| Crystal | Symmetry | Theory | Result | experiment |
|---|---|---|---|---|
| O$_3$SrTi | No. 74 | r²SCAN | ΔE$_f$ -3.5 eV atom⁻¹ | O3SrTi (Pm-3m): formation enthalpy -1671 kJ/mol (298 K, Kubaschewski's thermochemical tables) |
| HfP$_4$Ru$_6$ | No. 187 | r²SCAN | volume 14 Å³ per atom | - |
| MnPt | No. 123 | r²SCAN | d(log moment)/d(log volume) 0.46; B 180 GPa | - |
| Ca$_2$Ge$_2$Pd$_5$Sn | No. 127 | r²SCAN | V$_{zz}$ at the Ge nucleus 1.99 ×10²¹ V/m²; asymmetry parameter η of the Ge EFG tensor 0.07; absolute value of eQV_zz/h at the germanium nucleus 9.43 MHz; highest Ge NQR frequency 1.57 MHz | - |
| Nb$_5$Sb | No. 65 | r²SCAN | average Bader charge of Nb 0.21 e; average Bader charge of Sb -1.06 e | - |
| Ce$_2$Rb$_3$S$_6$U | No. 12 | r²SCAN+rVV10 | d$_{NN}$(U–S) 2.84 Å; d$_{NN}$(Ce–S) 2.88 Å; d$_{NN}$(Rb–S) 3.33 Å | - |
| PdZn3 | I4/mmm | r²SCAN | interband imaginary permittivity ε″ at 3 eV 8.6; interband imaginary permittivity ε″ at 5 eV 7.2 | - |
| AgO$_{12}$Pu$_3$Rb$_2$ | No. 166 | r²SCAN+U | magnetization M 0.1 Bohr magnetons per atom | - |